[PET-OMAD-S (machine-learned potential)] GaIn4As5 (I-4m2, No. 119): elastic constant C44 = 34.48 GPa, Poisson's ratio (Hill average) = 0.295, Vickers hardness (empirical estimate) = 3.855 GPa, longitudinal speed of sound in a polycrystal = 3.981 km/s, transverse speed of sound in a polycrystal = 2.148 km/s, elastic Debye temperature = 237.6 K
[PET-OMat-S (machine-learned potential)] Ga2PAs (P3m1): elastic constant C44 = 37.96 GPa, Poisson's ratio (Hill average) = 0.235, Vickers hardness (empirical estimate) = 6.446 GPa, longitudinal speed of sound in a polycrystal = 5.194 km/s, transverse speed of sound in a polycrystal = 3.057 km/s, elastic Debye temperature = 358.4 K
[PET-OMat-S+D3(BJ) (machine-learned potential)] wurtzite GaN (P63mc): elastic constant C44 = 99.99 GPa, Poisson's ratio (Hill average) = 0.228, Vickers hardness (empirical estimate) = 17.44 GPa, longitudinal speed of sound in a polycrystal = 7.373 km/s, transverse speed of sound in a polycrystal = 4.374 km/s, elastic Debye temperature = 638.7 K [measured: C44 105 GPa (single crystal, 300 K), Poisson's ratio 0.183 (298 K), microindentation hardness 10.2 GPa (wurtzite), longitudinal speed of sound 8 km/s (wurtzite), transverse speed of sound 4.44 km/s (from the single-crystal elastic constants), Debye temperature 600 K (wurtzite)]
[PET-MAD-S 1.6 (machine-learned potential)] InScN2 (P3m1, No. 156): elastic constant C44 = 53.79 GPa
[SevenNet-0 (machine-learned potential)] HfTiC2 (R3m, No. 160): elastic constant C44 = 32.66 GPa, Poisson's ratio (Hill average) = 0.411, longitudinal speed of sound in a polycrystal = 5.423 km/s, transverse speed of sound in a polycrystal = 2.104 km/s, elastic Debye temperature = 290.2 K
[MACE-MPA-0 (machine-learned potential)] In5NP4 (R3m): elastic constant C44 = 24.83 GPa, Poisson's ratio (Hill average) = 0.324, Vickers hardness (empirical estimate) = 4.298 GPa, longitudinal speed of sound in a polycrystal = 4.749 km/s, transverse speed of sound in a polycrystal = 2.424 km/s, elastic Debye temperature = 278.7 K
[SevenNet-0 (machine-learned potential)] TaTiBa2O6 (P4/mmm, No. 123): elastic constant C44 = 85.28 GPa
[SevenNet-l3i5 (machine-learned potential)] Al2Ga2ScN5 (R3m, No. 160): elastic constant C44 = 36.81 GPa, Poisson's ratio (Hill average) = 0.329, longitudinal speed of sound in a polycrystal = 7.798 km/s, transverse speed of sound in a polycrystal = 3.935 km/s, elastic Debye temperature = 575.3 K